Computed values

PBE run on LaNbO4 in P-4m2 finished: calculated minimum direct band gap = 2.103 eV [experiment: LaNbO4 (monoclinic fergusonite, C2/c): band gap 4.35 eV (powder, UV-vis diffuse reflectance)]
PBE run on NbMo5IrPt in Pmm2 finished: formation energy per atom = -0.16 eV/atom
PBE run on ordered Mg0.5Hg0.5S in P-4m2, #115, lattice parameters set to CdHgS2 values finished: mean nearest-neighbour distance = 2.553 Å, mean distance between the magnesium site and the 4 closest atoms = 2.525 Å
PBEsol run on zinc-blende GaN finished: ⟨ε∞⟩ = 5.951, mean long-wavelength refractive index = 2.439, birefringence (ne − no) = 0.000 [experiment: electronic permittivity 5.35 (zinc blende, single crystal, 300 K), refractive index 2.34 (zincblende, low-frequency value)]
r2SCAN run on rhombohedral Bi in R-3m finished: volume per atom = 36.7 Å³ per atom [experiment: volume 35.38 Å³/atom (diffraction)]
PET-OMat-S+D3(BJ) (machine-learned potential) run on MgI2 in R-3m, +3% biaxial strain in the (0001) plane, other dimensions held (remark: without LO-TO splitting) finished: maximum zone-center phonon frequency (no LO-TO splitting) = 249 cm-1
r2SCAN run on NbWSi4 in Amm2, #38 finished: longest Si–neighbour distance in the first coordination sphere = 3.306 Å
r2SCAN+rVV10 run on BAs in P63/mmc, #194, +1.5% (0001) biaxial strain (remark: without LO-TO splitting) finished: maximum zone-center phonon frequency (no LO-TO splitting) = 791 cm-1 [experiment: unstrained BAs (zinc blende, F-43m): highest zone-centre phonon 698 cm⁻¹ (single crystal, 294 K, Raman spectroscopy)]
PBEsol run on Al2Zr2O7 in C2/m finished: volume per atom = 12.3 Å³ per atom
PBE run on VTaSi2 in Pmmm (remark: without LO-TO splitting) finished: maximum zone-center phonon frequency (no LO-TO splitting) = 411 cm-1
vdW-DF-cx run on LaYO3 in P3m1, #156, under an applied pressure of 2.5 GPa finished: volume per atom = 14.5 Å³ per atom
PBE run on ordered Sn0.4Ge0.6Te in C2/m, #12, sheared by +2.4% between the [100] and [010] axes finished: strain-induced change in total energy = 3.028 meV per atom, tangential stress = 1.393 GPa
GFN1-xTB (tight binding) run on ordered W0.5Mo0.5S2 in P-6m2, #187 (remark: doubtful: it relaxed to a cell whose proportions differ from the given one's by over 8%) finished: volume per atom = 17.3 Å³ per atom
mBJ run on ordered PbZr0.5Hf0.5O3 in Fm-3m, #225 finished: effective mass of electrons = 0.34 m₀
PBE run on Ni3Sn2Sb2 in C2/m, #12, +2% (001) biaxial strain, out-of-plane dimension fixed finished: N(E) within ~0.2 eV of EF = 0.478 states/eV per atom, strain-induced change in total energy = 9.726 meV per atom, average in-plane stress (tensile positive) = 3.890 GPa
MACE-MPA-0 (machine-learned potential) run on ordered Ge0.5Si0.5O2 in F-43m, #216 finished: bulk modulus = 128 GPa
MEAM (force field) run on PdNi in R-3m, +1.5% biaxial strain in the (0001) plane, other dimensions held finished: strain-induced change in total energy = 7.562 meV per atom, average in-plane stress (tensile positive) = 5.852 GPa
PBE+D3(BJ) run on Ti4S5Se3 in P3m1, P3m1 order with 10% unlike pairs finished: ρ = 4.207 g/cc, mean nearest-neighbour distance = 2.470 Å, lattice parameter a = 3.361 Å, unit-cell edge length c = 23.75 Å
revPBE run on alpha-NaAlO2, uniaxially strained by -1% along [1-100] finished: effective mass of electrons = 0.39 m₀
PBE run on LaTaP2Cl2 in R-3m finished: lattice parameter a = 4.728 Å, unit-cell edge length c = 21.62 Å, ρ = 5.386 g/cc, mean nearest-neighbour distance = 2.608 Å, minimum first-shell distance around La = 2.990 Å, longest La–neighbour distance in the first coordination sphere = 3.268 Å
SCAN run on RbLuAsI in R3m, #160, under an applied pressure of 1 GPa finished: calculated energy band gap = 2.40 eV
r2SCAN run on CoNi4Si10 in Immm, #71, -1% (100) biaxial strain finished: volume per atom = 12.6 Å³ per atom
HSEsol run on NaLiMn2O4 in P2 finished: max. atomic spin moment ms = 3.709 μB
PET-MAD-S 1.6 (machine-learned potential) run on ordered Zr0.5Ti0.5Nb2Si6 in P2, #3 (remark: without LO-TO splitting) finished: maximum zone-center phonon frequency (no LO-TO splitting) = 382 cm-1
PBEsol run on Ni3Ag2Cu3Al4 in P3m1, #156, lattice parameters set to Ni3Ag2Cu3In4 values finished: mean nearest-neighbour distance = 2.523 Å, mean first-shell distance ⟨R⟩ for the Al site = 2.869 Å
PBE run on hexagonal diamond Si in P63/mmc (remark: without LO-TO splitting) finished: maximum zone-center phonon frequency (no LO-TO splitting) = 497 cm-1 [experiment: highest zone-centre phonon 516 cm⁻¹ (4-layer polytype, powder, Raman at room temperature)]
HSE06 run on ordered In0.25Ga0.75Te in P3m1, #156 finished: calculated energy band gap = 0.90 eV
PBE+U run on Na3PtMnO4 in Cmcm, #63 finished: volume per atom = 14.5 Å³ per atom
PBE+D3(BJ) run on ordered Sn0.75Ge0.25Se2 in P2/m, #10 (remark: doubtful: the gap is so narrow that the bands may be crossed or inverted) finished: calculated energy band gap = 0.11 eV
PBE+D4 run on In4Ga2As3Sb3 in Amm2, #38, under an applied pressure of 4.5 GPa finished: volume per atom = 22.5 Å³ per atom
PBEsol run on Ti7C3N4 in R3m, #160, +0.75% (11-20) biaxial strain finished: calculated energy band gap = 0.00 eV
PET-OMat-S (machine-learned potential) run on Sb2S3, ultrathin sheet, +0.5% in-plane biaxial strain (remark: without LO-TO splitting) finished: maximum zone-center phonon frequency (no LO-TO splitting) = 275 cm-1